Computed values

DFT-r2SCAN run on SnGe8Si3 (P3m1, no. 156), point defect P_Ge (site 1 of 8), 1 in 32 finished: lattice constant a = 4.013 Å, lattice constant c = 19.79 Å, mean distance from the doped site to its 4 nearest neighbours = 2.416 Å, change in volume per atom = -0.163 %
DFT-r2SCAN run on InAl6Sb7 (R3m), Si substituting for Sb (site 2 of 7), 14.3% Si finished: lattice constant a = 4.358 Å, lattice constant c = 74.70 Å, mean distance from the doped site to its 4 nearest neighbours = 2.544 Å, change in volume per atom = -3.249 %
DFT-r2SCAN run on SrRuSn3 (I4mm), Al substituting for Sn (6-fold site), 1 in 15 finished: lattice constant a = 4.789 Å, lattice constant c = 11.19 Å, mean distance from the doped site to its 2 nearest neighbours = 2.396 Å, change in volume per atom = -0.885 %
DFT-PBEsol run on LaGa2 (Cmmm, no. 65), under -2.4% of biaxial strain in the (11-20) plane finished: lattice constant a = 4.319 Å, lattice constant b = 7.262 Å, lattice constant c = 4.263 Å
DFT-r2SCAN run on CrSnO2 (P63/mmc, no. 194), point defect Pb_Sn, 1 in 8 finished: lattice constant a = 3.065 Å, lattice constant c = 13.15 Å, mean distance from the doped site to its 2 nearest neighbours = 2.394 Å, change in volume per atom = 0.896 %
DFT-r2SCAN run on TiSi2-type RuAl₂, Bi on the Al site, 1-in-16 replacement finished: lattice constant a = 4.765 Å, lattice constant b = 8.108 Å, lattice constant c = 8.888 Å, mean distance from the doped site to its 10 nearest neighbours = 2.781 Å, change in volume per atom = 4.101 %
DFT-r2SCAN run on K2MgC2O6 (R-3m, no. 166), point defect Ga_Mg, 1 in 4 finished: lattice constant a = 5.171 Å, lattice constant c = 17.32 Å, mean distance from the doped site to its 6 nearest neighbours = 2.205 Å, change in volume per atom = 1.477 %
DFT-HSE06 run on Zn4B6O13 (I-43m, no. 217) finished: lattice constant a = 7.467 Å [expt.: a = 7.474 Å (240 K, diffraction)]
DFT-r2SCAN run on HfTiF6 (Fm-3m, no. 225), point defect Cl_F, 1 in 24 finished: lattice constant a = 8.122 Å, mean distance from the doped site to its 2 nearest neighbours = 2.470 Å, change in volume per atom = -2.185 %
DFT-PBEsol run on Fe6Co2Pd3Ni (P4mm, no. 99) finished: lattice constant a = 2.664 Å, lattice constant c = 20.48 Å
DFT-r2SCAN run on Sc5RuNi2 (I4/mcm, no. 140) finished: lattice constant a = 6.515 Å, lattice constant c = 13.89 Å
DFT-r2SCAN run on pyrite-type GeN2, point defect Nb_Ge, 1 in 16 finished: lattice constant a = 4.709 Å, mean distance from the doped site to its 6 nearest neighbours = 2.112 Å, change in volume per atom = 2.003 %
DFT-r2SCAN run on Ir3Rh2 (I4/mmm, no. 139) finished: lattice constant a = 2.704 Å, lattice constant c = 19.16 Å
DFT-PBEsol run on Ag4Si (P-421c) finished: lattice constant a = 5.414 Å, lattice constant c = 5.707 Å, density = 9.124 g/cm³, mean distance to the nearest neighbour = 2.513 Å, shortest distance between two atoms = 2.513 Å
DFT-r2SCAN run on Rb2PdCl4F2 (C2/m, no. 12), point defect Cu_Pd, 1 in 4 finished: lattice constant a = 11.86 Å, lattice constant b = 6.691 Å, lattice constant c = 6.900 Å, mean distance from the doped site to its 2 nearest neighbours = 1.897 Å, change in volume per atom = -1.081 %
DFT-PBEsol run on Sn5Ge2Si9 (P1, no. 1) finished: lattice constant a = 4.032 Å, lattice constant b = 7.191 Å, lattice constant c = 14.01 Å
DFT-r2SCAN run on TiCoPdGa (F-43m), Ni substituting for Co, 1 in 8 finished: lattice constant a = 6.050 Å, mean distance from the doped site to its 8 nearest neighbours = 2.608 Å, change in volume per atom = -0.122 %
DFT-PBEsol run on Pu3Al (P4mm, no. 99) finished: lattice constant a = 4.562 Å, lattice constant c = 3.756 Å
DFT-PBEsol run on BaCaZn2Sn2 (P-3m1, no. 164) finished: lattice constant a = 4.664 Å, lattice constant c = 8.375 Å, density = 5.742 g/cm³, mean distance to the nearest neighbour = 2.918 Å, shortest distance between two atoms = 2.714 Å
DFT-r2SCAN run on CaZnTeO5 (C2/c, no. 15) finished: lattice constant a = 6.670 Å, lattice constant b = 9.223 Å, lattice constant c = 7.409 Å
DFT-r2SCAN run on CaGe2O5 (P-1) finished: lattice constant a = 5.421 Å, lattice constant b = 5.537 Å, lattice constant c = 6.881 Å [expt.: c = 6.862 Å (powder X-ray diffraction, on the paper's own axes)]
DFT-r2SCAN run on UCo3 (R-3m) finished: lattice constant a = 4.730 Å, lattice constant c = 23.85 Å [expt.: a = 4.849, c = 24.317 Å (PuNi3 type, X-ray diffraction)]
DFT-r2SCAN run on Ta2GaC MAX phase, point defect O_C, 1 in 8 finished: lattice constant a = 3.076 Å, lattice constant c = 13.76 Å, mean distance from the doped site to its 6 nearest neighbours = 2.246 Å, change in volume per atom = -0.535 %
DFT-r2SCAN run on NbWAl10 (P312, no. 149) finished: lattice constant a = 4.906 Å, lattice constant c = 8.919 Å